Simulation summary

[DFT-PBEsol] M'-type TaYO4, (001)-plane biaxial strain: -1.2%: volume = 11.9 Å³ per atom [measured: unstrained TaYO4 (P2/c): volume = 12.25 Å³/atom (diffraction)]
[DFT-PBE] yttrium scandium gallium nitride Y2Sc3Ga2N7 (Imm2, no. 44), constrained to the Y2Sc3In2N7 lattice: mean electron mass = 0.34 electron masses
[DFT (LDA)] gadolinium yttrium oxide GdYO3 (P3m1, no. 156): volume = 13.2 Å³ per atom
[DFT-PBEsol] double perovskite NbScBa2O6, (001)-plane biaxial strain: +0.8%: energy relative to the unstrained cell = 1.637 meV/atom, mean in-plane stress, positive in tension = 2.586 GPa
[DFT-PBE] TiHfSrPbO6 (F-43m, no. 216): volume = 13.3 Å³ per atom
[DFT-r2SCAN] hafnium nickel silicide HfNi2Si2 (I4/mmm, no. 139), [001] axis strained uniaxially by +1%: density of states within about 0.2 eV of the Fermi level = 0.504 states/eV per atom
[SevenNet-l3i5+D3(BJ) (machine-learned potential)] intermetallic CaMg2Bi2 (P-3m1, no. 164): volume = 29.3 Å³ per atom [measured: volume = 29.57 Å³/atom (173 K, diffraction)]
[DFT-PBEsol] chromium platinum cobalt oxide CrPt2CoO4 (P-1, no. 2): density of states within about 0.4 eV of the Fermi level = 0.261 states/eV per atom, largest spin moment on one atom = 2.163 μB
[MACE-MPA-0+D3(BJ) (machine-learned potential)] ordered SrHf0.5Ti0.5O3 (P4/mmm, no. 123): volume = 13.0 Å³ per atom
[PET-OMat-S (machine-learned potential)] Cd3SSeTe (P3m1, no. 156) (remark: without LO-TO splitting): top optical phonon = 267 cm⁻¹
[PET-MAD-S 1.6 (machine-learned potential)] TaNbAsP (Imm2), +1.5% uniaxial strain along [100]: energy relative to the unstrained cell = 2.605 meV/atom, uniaxial stress, positive in tension = 3.346 GPa
[HSE06@PBE] GeWO5 (I4mm, no. 107): calculated band gap = 3.63 eV
[PET-OMAD-S (machine-learned potential)] GeBi2Se2Te2, two-dimensional (2D) nanosheet: mean in-plane Young's modulus of the sheet = 57.00 N/m
[DFT-PBE] rhombohedral BaTiO3 (R3m), +1.5% biaxial strain in the (0001) plane: energy relative to the unstrained cell = 4.601 meV/atom, mean in-plane stress, positive in tension = 3.781 GPa
[DFT (LDA)] intermetallic CoAgAl2 (P4/mmm, no. 123) (remark: doubtful: it includes the strain energy of another functional's geometry): energy of formation = -0.36 eV per atom
[LAK] MoNbCSi (R3m, no. 160): calculated band gap = 0.00 eV